Computed values

LiCu3BeSi2SeS6 (space group Cc)
functional: DFT-HSE06
volume per atom: 17.9 Å³/atom

Na13Nb4O17 (space group P-1)
functional: DFT-r2SCAN
volume per atom: 12.1 Å³/atom

LaNi2Zn3 (space group P6/mmm)
functional: DFT-r2SCAN
volume per atom: 16.1 Å³/atom

chalcopyrite BeSnAs2
functional: r2SCAN+rVV10
volume per atom: 22.0 Å³/atom

Ti16NbRu15 (space group Fm-3m)
functional: DFT-r2SCAN
volume per atom: 14.6 Å³/atom

Ni2PtCu2Al5 (space group R-3m)
functional: DFT-r2SCAN
volume per atom: 12.7 Å³/atom

YInNHS2 (space group R-3m)
functional: HSEsol
volume per atom: 18.0 Å³/atom

Mg3In28CrN32 (space group P3m1)
functional: DFT-r2SCAN
volume per atom: 15.3 Å³/atom

KPt2Ge5 (space group I4/mcm)
functional: DFT-r2SCAN
volume per atom: 24.5 Å³/atom

tetragonal BaO2
functional: r2SCAN+U+rVV10
volume per atom: 16.3 Å³/atom
observed: volume 16.52 Å³/atom (diffraction)

ScNiB3 (space group Cmcm)
functional: DFT-r2SCAN
volume per atom: 9.2 Å³/atom

Ti3VC4 (space group R-3m)
functional: DFT-r2SCAN
volume per atom: 9.8 Å³/atom

cubic BaCrO3
functional: DFT-r2SCAN
volume per atom: 12.0 Å³/atom

Gd3As5O12 (space group I-43m)
functional: DFT-r2SCAN
volume per atom: 15.0 Å³/atom

PdRuO4 (space group Cmmm)
functional: DFT-r2SCAN
volume per atom: 10.6 Å³/atom

KAlSi2S6 (space group I4/mcm)
functional: r2SCAN+rVV10
volume per atom: 25.6 Å³/atom

MgZnPtO4 (space group Imma)
functional: DFT-HSE06
volume per atom: 11.0 Å³/atom

NaCo4Al2As2 (space group P4/mmm)
functional: DFT-r2SCAN
volume per atom: 13.7 Å³/atom

FePd5 (space group Cmmm)
functional: DFT-r2SCAN
volume per atom: 14.6 Å³/atom

Na4TiO4 (space group Cmcm)
functional: PBE0
volume per atom: 14.0 Å³/atom

Th2CoSi3 (space group P6/mmm)
functional: DFT-r2SCAN
volume per atom: 19.8 Å³/atom

Rh2Bi3I2 (space group R-3m)
functional: r2SCAN+D4
volume per atom: 30.0 Å³/atom

MgSb2O6 (space group P-31m)
functional: r2SCAN+rVV10
volume per atom: 11.5 Å³/atom
observed: MgSb2O6 (P42/mnm): volume 10.97 Å³/atom (diffraction)

ZrTi2Ru3 (space group Cmmm)
functional: DFT-r2SCAN
volume per atom: 15.4 Å³/atom